Computed values

* Sr3Hf2(CN2)7 (space group C2221): r2SCAN formation energy from the elements -0.80 eV atom⁻¹
* BaIn2Se (space group P4/mmm): r2SCAN+rVV10 formation energy from the elements -1.10 eV atom⁻¹
* LiTiOF3 (space group P1): r2SCAN+D4 formation energy from the elements -3.43 eV atom⁻¹
* CsCu2Br3 (space group Cmcm): r2SCAN formation energy from the elements -0.94 eV atom⁻¹
* LaNiSnH2 (space group P63/mmc): r2SCAN+rVV10 formation energy from the elements -0.66 eV atom⁻¹
* SrCaTl (space group Pnma): PBEsol formation energy from the elements -0.38 eV atom⁻¹
* NaOCN (space group R3m): r2SCAN formation energy from the elements -1.05 eV atom⁻¹; vs observed: formation enthalpy = -405 kJ/mol (298.15 K, critically evaluated thermochemical data)
* MgBeGa2Te5 (space group P1): r2SCAN formation energy from the elements -0.54 eV atom⁻¹
* ScRh3C (space group Pm-3m): r2SCAN formation energy from the elements -0.54 eV atom⁻¹
* LaNiSi3 (space group I4mm): r2SCAN formation energy from the elements -0.67 eV atom⁻¹
* K2PdBr4 (space group P4/mmm): r2SCAN+rVV10 formation energy from the elements -1.32 eV atom⁻¹; vs observed: formation enthalpy = -938.1 kJ/mol (298.15 K, National Bureau of Standards selected thermochemical value)
* thiogallate-type CdAl2Se4: r2SCAN formation energy from the elements -0.97 eV atom⁻¹
* NaAlSnS4 (space group I-4): r2SCAN+rVV10 formation energy from the elements -0.99 eV atom⁻¹
* MgZnSi2O6 orthopyroxene: r2SCAN formation energy from the elements -2.77 eV atom⁻¹
* I-Cu2WSe4: HSE06+D3 formation energy from the elements -0.27 eV atom⁻¹
* RbNaNb2O6 (space group Amm2): r2SCAN formation energy from the elements -2.71 eV atom⁻¹
* Ta(TeO3)2Cl (space group P-1): r2SCAN+rVV10 formation energy from the elements -1.80 eV atom⁻¹
* NaCa2 (space group P-3m1): r2SCAN formation energy from the elements 0.08 eV atom⁻¹
* Mg2Rh5BeB2 (space group P4/mbm): r2SCAN formation energy from the elements -0.64 eV atom⁻¹
* Mg3H4F2 (space group C2/m): HSE06 formation energy from the elements -1.33 eV atom⁻¹
* IrTe2 (space group P-3m1): PBEsol formation energy from the elements -0.26 eV atom⁻¹
* Rb2LiAlF6 (space group Pmm2): r2SCAN formation energy from the elements -3.44 eV atom⁻¹
* LiHgS (space group I4/mmm): r2SCAN formation energy from the elements -0.76 eV atom⁻¹
* LiBa2AuO4 (space group P4/mmm): r2SCAN formation energy from the elements -2.00 eV atom⁻¹
* Zr4CN3 (space group Pm-3m): r2SCAN formation energy from the elements -1.74 eV atom⁻¹
* NaPo6Te2 (space group R-3): r2SCAN formation energy from the elements -0.11 eV atom⁻¹
* Rb2CdTiO4 (space group I-4): r2SCAN formation energy from the elements -2.25 eV atom⁻¹
* Li2AlSi (space group F-43m): r2SCAN formation energy from the elements -0.05 eV atom⁻¹
* Rb3Nb3O6(BO3)2 (space group P31m): r2SCAN formation energy from the elements -2.73 eV atom⁻¹
* (NO)(PF6) (space group R3): optB86b-vdW formation energy from the elements -2.00 eV atom⁻¹
* Ti2BeAlB (space group Immm): r2SCAN formation energy from the elements -0.57 eV atom⁻¹
* Zn2Sn2SbP3 (space group Pmm2): r2SCAN+rVV10 formation energy from the elements -0.18 eV atom⁻¹